compound  symmetry  case  expt.  method  remark  calculated energy gap [eV]
HfPb₃O₈  Immm  -  -  HSE06  -  1.53
CsAuBr2  C2/m  -  -  HSE06  -  4.49
BaTiAs₂S₈  P3̄  -  -  PBEsol  -  0.39
Ge₂BiSbSe₅  Cm  +1% [100] uniaxial strain, lateral dimensions fixed  -  GW (G0W0 from HSE06)  -  0.45
Hf₄Ga₂CN  P3̄m1  -  -  HSE06  -  0.00
2H-WS₂  P6₃/mmc  +2.25% [112̄0] uniaxial strain, lateral dimensions fixed  unstrained WS2 (P63/mmc): band gap = 1.32 eV (indirect, bulk)  DD-r2SCANH  -  1.43
Li₂Ga₂Se₃Te  C2  -  -  SCAN0  -  3.79
LuScInF₇  Amm2  -  -  LDA  -  3.96
InSnSb  P3m1  keeping the AuSnSb lattice  -  HSEsol  -  0.00
TiMoPtAl3  Amm2  -  -  OFR2  -  0.00
Mn₅Hg₃S₈  P3m1  -  -  HSE06  not the ground state  1.20
Ca₃SSe₂  Immm  -  -  revTPSS  -  2.18
TaRhNi₂  I4̄m2  -  -  PBEsol+DMFT  -  0.00
Ba₂GaO₃Cl  P4/nmm  keeping the Ba₂ScO₃Cl lattice  -  evGW0@r2SCAN  -  3.25
zinc-blende Si₀.₅Ge₀.₅  F4̄3m  -  Si0.5Ge0.5 (alloy, amorphous): optical gap = 1.45 eV (film, hydrogenated a-Si,Ge:H, about 50 at.% Ge, glow discharge, Tauc plot)  HISS+SOC  -  1.28
L12 PtNi₃  Pm3̄m  (110) in-plane biaxial strain of +2%, no out-of-plane cell relaxation  -  HSE06  -  0.00
CdPb₂SeTe₂  I4̄m2  keeping the CdHg₂SeTe₂ lattice  -  LAK  -  0.48
In₅AlSb₃As₃  P3m1  -  -  HSE06  -  0.00
RhBiSe  P2₁3  -  -  AM05  -  0.27
Y₂FeZnC  P4/mmm  -  -  PBEsol+DMFT  -  0.00
RbCu₂VS₄  Ama2  under +4.5% shear between [100] and [010]  unstrained RbCu2VS4 (Ama2): band gap = 1.45 eV (optical measurement)  LDA  -  1.10
Ge4SSeTe2  R-3m  at 1.5 GPa  -  HSE06  -  0.39
ordered W₀.₇₅Mo₀.₂₅N  Pm  -  -  HSE06  -  0.00
BeZn₂STe₂  P6₃mc  biaxially strained by -1.5% in the (112̄0) plane  -  r²SCAN  -  0.97
InAl₄SbAs₄  Imm2  -  -  HSE06  -  1.62
delafossite CuAlO₂  R3̄m  -  -  CAM-B3LYP  -  6.91
MgHfPtZn  F4̄3m  biaxially strained by +1.5% in the (001) plane  -  LDA (VWN)  -  0.00
cubic perovskite KTaO₃  -  starting from the P4mm structure  band gap = 3.5 eV (powder, diffuse reflectance)  DSH  -  4.38
TaAu₅  C2/m  under an applied pressure of 12 GPa  -  HISS+SOC  -  0.00
AuAsSe  Cm  keeping the AuAsTe lattice  -  HSE06+D3(BJ)  -  0.00
NaLiRaSnSe₄  I4̄  +1.2% strain applied along the [001] axis  -  DD-PBE0  -  3.23
BaNiZnCl₆  P312  -  -  HSE06  -  4.53